* tetragonal AgRbI2 in I-4m2, v_Ag× defect, 36-atom host supercell: HSE calculated widest gap in the density of states around EF 3.340 eV, calculated occupied-unoccupied gap 0.000 eV
* trigonal Zn4Mg2S5Te in P3: r2SCANh calculated widest gap in the density of states around EF 3.460 eV, calculated occupied-unoccupied gap 3.460 eV
* tetragonal WCaO4 in I41/a, Mn_Ca defect, doped with 12.5% manganese: DD-PBE0 calculated widest gap in the density of states around EF 6.570 eV, calculated occupied-unoccupied gap 6.570 eV, cell spin magnetic moment 5 μ_B, maximum local spin moment 4.619 μ_B
* cubic perovskite TiSrO3, Mo_Ti defect, on 1 of 8 sublattice sites: DD-r2SCANH calculated widest gap in the density of states around EF 1.791 eV, calculated occupied-unoccupied gap 0.000 eV; vs observed: undoped TiSrO3 (Pm-3m): band gap = 3.2 eV (298 K)
* orthorhombic SiO2 in Ibam, Cd_Si defect (site 2 of 2), doped with 8.33% cadmium: r²SCAN calculated widest gap in the density of states around EF 4.779 eV, calculated occupied-unoccupied gap 0.385 eV; vs observed: undoped SiO2 (phase not stated): band gap = 9.0 eV (indirect)
* trigonal Zn3BeTe4 in P3m1: HSEsol calculated widest gap in the density of states around EF 2.417 eV, calculated occupied-unoccupied gap 2.417 eV
* cubic WZnSrBaO6 in F-43m: CAM-B3LYP calculated widest gap in the density of states around EF 7.603 eV, calculated occupied-unoccupied gap 7.603 eV; vs observed: WZnSrBaO6 (Fm-3m): band gap = 3.5 eV (powder, 295 K, diffuse reflectance)
* monoclinic PtSn3S7Se in Cm, In_Sn defect (next to 6 S), on 1 of 6 sublattice sites: HSE (remark: doubtful: the moment doesn't fit the electron count, so bands are partly filled on this k-mesh) calculated widest gap in the density of states around EF 1.271 eV, calculated occupied-unoccupied gap 0.000 eV, cell spin magnetic moment 0.750 μ_B, maximum local spin moment 0.150 μ_B
* monoclinic WZnO4, vanadium substituting for Zn, on 1 of 4 sublattice sites: HSE calculated widest gap in the density of states around EF 2.856 eV, calculated occupied-unoccupied gap 1.248 eV, cell spin magnetic moment 3 μ_B, maximum local spin moment 2.500 μ_B
* diamond cubic Si: HSE calculated widest gap in the density of states around EF 1.269 eV, calculated occupied-unoccupied gap 1.269 eV; vs observed: band gap = 1.1 eV (diamond cubic)
* ZnIr2Se4 in I41/amd, P substituting for Se, 1 in 16: HSE calculated widest gap in the density of states around EF 1.297 eV, calculated occupied-unoccupied gap 0.000 eV
* monoclinic SnGeSeTe in Cm: HSE calculated widest gap in the density of states around EF 0.389 eV, calculated occupied-unoccupied gap 0.389 eV
* MgGeP2 in I-42d, Br substituting for P, 1 in 16: HSE calculated widest gap in the density of states around EF 1.009 eV, calculated occupied-unoccupied gap 0.806 eV; vs observed: undoped MgGeP2 (sphalerite, F-43m): band gap = 2.0 eV
* In8PAs7 in R3m: HSE calculated widest gap in the density of states around EF 0.473 eV, calculated occupied-unoccupied gap 0.473 eV
* monoclinic Y2C3N6 in C2/m: RS-DDH calculated widest gap in the density of states around EF 4.193 eV, calculated occupied-unoccupied gap 4.193 eV
* trigonal Pt2Hf2S3Se5 in P3m1: HSE06+D3(BJ) calculated widest gap in the density of states around EF 0.303 eV, calculated occupied-unoccupied gap 0.303 eV